[r2SCAN meta-GGA] α-cristobalite GeO2 in P41212, +1.6% biaxial strain in the (100) plane: mean electron mass = 0.45 electron masses
[PET-MAD-S 1.6 (machine-learned potential)] Ba₂ZnSO₆ in R3̄m: lowest optical phonon at the zone centre (negative if imaginary) = 79.88 cm⁻¹
[r2SCAN meta-GGA] In₃AlP₃As in Amm2: energy of formation = -0.43 eV per atom
[DFT (PBEsol)] intermetallic V₄Pd₃Pt in Fmm2: calculated band gap = 0.00 eV
[DFT (PBEsol)] intermetallic LiZrPdIn in P4/nmm, on the lattice of LiZrNiIn: density of states within about 0.2 eV of the Fermi level = 0.514 states/eV per atom
[SevenNet-0 (machine-learned potential)] BaPbTiSe4 in P21/m: volume = 30.7 Å³ per atom
[GFN1-xTB (tight binding)] Mo₂S₃ (molybdenum sulfide) in P2₁/m, +1.5% biaxial strain in the (001) plane (remark: doubtful: it relaxed to a cell whose proportions differ from the given one's by over 8%): volume = 19.1 Å³ per atom [lab value: unstrained Mo2S3 (P21/m): volume = 16.48 Å³/atom (diffraction)]
[HSE06 hybrid DFT] TiW2CrN4 in P3m1, P3m1 order with 14% unlike pairs: calculated band gap = 0.00 eV